Computed values

Mo4SiC2P (P-6m2) by SCAN+rVV10 => DOS within ~0.2 eV of EF 0.599 states/eV per atom
Mn2Ir3Ge (P63/mmc) by PET-OMat-S (machine-learned potential) (remark: not the ground state) => volume per atom 15.6 Å³/atom
CoPtCu5 (Cm), -1% biaxial strain in the (001) plane by DFT (PBEsol) => net spin moment 0.23 μ_B/atom
tetragonal intermetallic CrRhPd₆ (P4/mmm, tetragonal), -2% equibiaxial strain in (110) by r2SCAN meta-GGA (remark: doubtful) => lattice parameter a 5.489 Å, cell parameter along the c axis 3.857 Å, theoretical density 11.35 g cm⁻³, ⟨dNN⟩ 2.698 Å, minimum first-shell distance around Pd 2.682 Å, longest center-to-vertex distance in the Pd coordination polyhedron 2.780 Å
monoclinic intermetallic Y₂CoIr₂Ni (C2/m, monoclinic) by r2SCAN meta-GGA => average nearest-neighbor distance at the 12-coordinate Ni site 2.812 Å
tetragonal iron cobalt nitride (Fe₄Co₄N) (I4/mmm, tetragonal), shear strain of +2.4% between the [110] and [001] directions by DFT (PBEsol) => ⟨dNN⟩ 1.995 Å, minimum first-shell distance around Co 1.837 Å, longest center-to-vertex distance in the Co coordination polyhedron 3.166 Å
orthorhombic SeO₂ (Aea2, orthorhombic) by rev-vdW-DF2 => volume per atom 15.8 Å³/atom [lab value: SeO2 (P42/mbc): volume = 14.65 Å³/atom (173 K, diffraction)]
tetragonal ordered CdS₀.₅Se₀.₅ (I4₁/amd, tetragonal) by r2SCAN meta-GGA => computed Eg (direct) 1.055 eV
1T-PdSe2 (P-3m1), -1% uniaxial strain along [1-100] by DFT (PBEsol) => volume per atom 19.1 Å³/atom [lab value: unstrained PdSe2 (Pbca): volume = 21.20 Å³/atom (diffraction)]
La4AgAuGe4 (Cm) by AM05 => DOS within ~0.2 eV of EF 0.690 states/eV per atom
monoclinic SnGaInPt₃La₃ (Pm, monoclinic), -4.5% equibiaxial strain in (100) by MS1 => computed bandgap energy 0.00 eV
triclinic ordered Pb₂CdO₂Br₀.₅Cl₁.₅ (P1, triclinic), ε_biax = +1.5% in the (010) plane, all other strains zero by DFT-LDA => computed Eg (direct) 2.320 eV